Computed values

- Tl2Ti4AsO24P5 (C2): HSE06 hybrid DFT enthalpy of formation -2.46 eV atom⁻¹
- TlTaTi2 (Cmcm): r2SCAN meta-GGA bulk modulus 132 GPa
- gallium(II) telluride (GaTe) (R-3m): rev-vdW-DF2 density 5.31 g/cm^3, E_compound − E_competing phases 9 meV atom⁻¹; vs experiment: GaTe (monoclinic, C2/m): density 5.44 g/cm³
- PtBa2Sb2(001) surface (C2/m): RPBE energy of oxygen adsorption with the revised Perdew–Burke–Ernzerhof (RPBE) functional -0.32 eV
- Li2AgIn2 (R-3m): r2SCAN meta-GGA average vacancy-set energy 0.21 eV
- α-ThSi2-type lanthanum digermanide (I4_1/amd): r2SCAN meta-GGA enthalpy of formation -0.75 eV atom⁻¹
- Li6Zn3B4O12 (P-1): r2SCAN meta-GGA theoretical E_gap 4.30 eV
- Nb3Fe8Pt (R3m): r2SCAN meta-GGA equilibrium crystal shape (ECS) elongation 1, Wulff shape flatness 1.03, relative area of the most exposed facet family in the Wulff construction 27 %, area-weighted mean surface energy from the Wulff construction 2.53 J m⁻², E_form (5 nm NP) 0.157 eV atom⁻¹, equilibrium crystal shape (ECS) sphericity Ψ 0.98
- Rh5FeSc2B2 (P4/mbm): r2SCAN meta-GGA maximum local moment m_max 3.47 Bohr magnetons, spontaneous magnetization 0.42 T, absolute spin polarisation at the Fermi level 8 %, ferromagnetic stabilization energy relative to the lowest competing magnetic order 47 meV per magnetic atom; vs experiment: saturation moment per atom 0.33 μB (ordered Ti3Co5B2 type, maximum measured value)
- Al27Cu9As17PSe18 (Pmm2): r2SCANh volume 22.1 Å3/atom
- Ba2AlGe2 (C2/m): DFT (PBEsol) magnetic moment per atom 0.00 μB/atom
- FeHgMg14Si8O32 (P-1): r2SCAN+U density 3.74 g/cm^3, E_compound − E_competing phases 36 meV atom⁻¹
- AlIr3Sc2 (P-3m1): r2SCAN meta-GGA shear modulus μ 108 GPa, elastic modulus 275 GPa
- Zr4GeC2(130) surface (Cmcm): r2SCAN+rVV10 work function 3.86 eV
- CuGeON (Pmc21), Ni on Cu's site: the study of a defect (r2SCAN, against HSE06's band edges) ΔEf of the defect at midgap under optimal growth conditions for its formation 0.63 eV
- Nb3ScO9 (C2/c): HSE06 hybrid DFT theoretical minimum direct energy gap 5.20 eV
- hcp Y (P63/mmc): r2SCAN meta-GGA maximum local moment m_max 0.41 Bohr magnetons, spontaneous magnetization 0.24 T, absolute spin polarisation at the Fermi level 7 %, ferromagnetic stabilization energy relative to the lowest competing magnetic order 6 meV per magnetic atom
- InPt2Ca2 (C2/c): r2SCAN+rVV10 bulk modulus 80 GPa
- perovskite NiLaO3 (R-3c): DFT (PBEsol) volume 10.9 Å3/atom; vs experiment: volume 11.30 Å³/atom (diffraction)
- SiO2 (C2/m): HSE06 hybrid DFT theoretical E_gap 7.68 eV; vs experiment: SiO2 (amorphous, fused silica): band gap 9.0 eV (298 K)
- InZr(101) surface (P4/mmm): r2SCAN meta-GGA work function 4.16 eV
- LaCu2Ge2 (I4/mmm): r2SCAN meta-GGA density 7.55 g/cm^3, E_compound − E_competing phases -58 meV atom⁻¹, cohesion energy 4.50 eV atom⁻¹, DOS at EF 0.29 per eV per atom
- wurtz-stannite CdLi2SiS4: HSE06 hybrid DFT theoretical E_gap 3.87 eV; vs experiment: band gap 3.76 eV (orthorhombic)
- silver orthovanadate (Ag3VO4) (I-42m): HSE06 hybrid DFT enthalpy of formation -1.15 eV atom⁻¹